First-principles data

We ran DFT-HSE06 on Se substituting for S (next to 1 Mg and 3 Zn) in Mg1 S2 Te2 Zn3 [Pm] (1 in 8) and found that its calculated widest DOS gap near the Fermi level EF is 1.643 eV and its calculated occupied-unoccupied gap is 1.643 eV. When Lu substituting for Ag in stannite-type silver zinc tin sulfide (1 in 8) is calculated with DFT-HSE06, the calculated widest DOS gap near the Fermi level EF is 0.898 eV and the calculated occupied-unoccupied gap is 0.000 eV. We ran DFT-HSE06 on Cl substituting for O (site 1 of 4) in SrSnO3 (strontium stannate) [C2221] (1 in 24) and found that its calculated widest DOS gap near the Fermi level EF is 2.977 eV and its calculated occupied-unoccupied gap is 0.000 eV. Experiment gives undoped SrSnO3 (Pnma) a band gap of 4.16 eV. We ran DFT-HSE06 on Mn substituting for Fe in Be4 Fe1 Si1 [F-43m] (1 in 8) and found that its calculated widest DOS gap near the Fermi level EF is 1.153 eV and its calculated occupied-unoccupied gap is 0.000 eV. We ran DFT-r2SCAN on Zn substituting for Ag in Ag1 Al1 Hg2 S4 [I-42m] (1 in 5) and found that its calculated widest DOS gap near the Fermi level EF is 0.840 eV and its calculated occupied-unoccupied gap is 0.000 eV. We ran HSE12s on Cd substituting for Ga (site 6 of 8) in Ga8 S2 Se5 Te1 [P1] (1 in 16) and found that its calculated widest DOS gap near the Fermi level EF is 0.920 eV and its calculated occupied-unoccupied gap is 0.000 eV. When Au substituting for vanadium in scheelite-type lutetium orthovanadate (25% Au) is calculated with r²SCAN+rVV10, the calculated widest DOS gap near the Fermi level EF is 1.381 eV and the calculated occupied-unoccupied gap is 1.381 eV. In experiments on LuVO4 (I41/amd), the optical gap is 3.76 eV (at an unstated temperature, by optical absorption, on a single crystal). We ran r²SCAN+D3(BJ)-ATM on Cd3 S5 Se3 Zn5 [Pm] and found that its calculated widest DOS gap near the Fermi level EF is 1.608 eV and its calculated occupied-unoccupied gap is 1.608 eV.